DFT results

crystal  symmetry  system  method  remark  average volume per atom [A^3/atom]  experimental value
C6H8N10O10  P-1  -  rVV10  doubtful: the cell isn't fully relaxed  10  volume 10.11 Å³/atom (173 K, diffraction)
TaNbV2GeSi  Pm  -  PBEsol  -  15  -
ScNi2  Fd-3m  at 2.5 GPa  PBEsol  -  13  ScNi2 (Fd-3m) at ambient pressure: volume 13.72 Å³/atom (diffraction)
CrCu3  I4/mmm  -  PBEsol  not the ground state  12  -
Y3MnAl3SiGe  P-6  AFM, alternating (10-10) planes  PBEsol  -  19  -
BaSrCa2P2O  I4mm  -  PBEsol  -  24  -
Sn6Ge7Si3  Pm  -  r2SCAN  -  27  -
Rn  Im-3m  at 1.5 GPa  r2SCAN+D3(BJ)  -  54  -
Sr2UCu2S5  C2/m  +2% uniaxial strain along [001]  PBEsol  -  21  -
CaIr2Al7  I4/mmm  -  r2SCAN  -  18  -
MoRhCoCu  F-43m  -  LDA  not the ground state; doubtful  12  -
SiTe2  I4/mcm  at 1.5 GPa  LDA  -  25  -
Ni8Al  I4/mmm  -  PBEsol  -  11  -
Pd6NiBi  P4/mmm  -  r2SCAN  doubtful  16  -
LiCaLuF6  P3  -  PBEsol  -  11  -
phosphorus trifluoride (PF3)  Ama2  -1.5% equibiaxial strain in (100)  HSE06+D3  -  18  -
Na2LiNiH6  Fm-3m  -  r2SCAN  -  9  -
Nb2AlW12  I4/m  -  PBEsol  -  16  -
β-Y2NCl3  -  -  PBEsol  -  22  volume 21.86 Å³/atom (diffraction)
CoCu5  Cmmm  at 5 GPa  r2SCAN  -  11  -
rhombohedral selenium  R-3  at p = 1.5 GPa  r2SCAN+D3(BJ)  -  25  Se (R-3) at ambient pressure: volume 27.51 Å³/atom (diffraction)
Li3CuBr6  R3  -  r2SCAN  -  23  -
Al3B3N3SbP2  P31m  +1.5% biaxial strain in the (0001) plane  PBEsol  -  13  -
In6BAs7  R3m  -  MACE-MPA-0 (machine-learned potential)  -  28  -